Simulation summary

compound; symmetry; system; functional; refractive index at 589 nm with excitons; experimental value
CN; Pnnm; (010)-plane biaxial strain: +1.6%; HSE06+BSE; 2.287; CN (Pbca): refractive index 1.462 (film, at 670 nm, 100 K, two-laser interferometry)